Simulation summary

At the HISS level, LaPt (space group P6₃/mmc) shows an elastic constant C13 of 59.73 GPa, an elastic constant C33 of 133.4 GPa, an elastic constant C44 of 22.06 GPa, a Poisson's ratio (Hill average) of 0.382, a longitudinal speed of sound in a polycrystal of 3.367 km/s and a transverse speed of sound in a polycrystal of 1.471 km/s.

According to HSE06 hybrid DFT, TiAu₂Ag₆ (space group C2/m) has a density of states within about 0.2 eV of the Fermi level of 0.343 states/eV per atom.

According to r²SCAN50, CaZnSiGeN₄ (space group I4̄) ((001) in-plane biaxial strain of +1%) has a calculated band gap of 6.51 eV.

At the r²SCAN+D3(BJ) level, I (space group I4/mmm) (at 2 GPa) shows a volume of 35.0 Å³ per atom. As measured, I (Cmce) at ambient pressure has a volume of 42.63 Å³/atom (diffraction).

According to GGA-PBEsol, Mo₂FeB₂ (space group P4/mbm) has a net magnetic moment of 0.35 μB per atom.

According to PET-OMat-S (machine-learned potential), PuMg₂ (space group Fd3̄m) has a shear modulus (Hill average) of 21.42 GPa, a Young's modulus (Hill average) of 53.78 GPa, an elastic constant C11 of 64.74 GPa, an elastic constant C12 of 22.59 GPa, an elastic constant C44 of 21.65 GPa and a Poisson's ratio (Hill average) of 0.255.

At the r2SCAN meta-GGA level, Ag₂CuAu₉ (space group C2/m) ((100) in-plane biaxial strain of -0.75%) shows a lattice constant a of 14.16 Å, a lattice constant b of 5.771 Å, a lattice constant c of 4.971 Å, a density of 16.77 g/cm³, a mean distance to the nearest neighbour of 2.838 Å and a shortest distance from Ag to its first shell of neighbours of 2.876 Å.

According to GGA-PBEsol, Cd3NbAu4 (space group P4/mmm) has a volume of 17.9 Å³ per atom.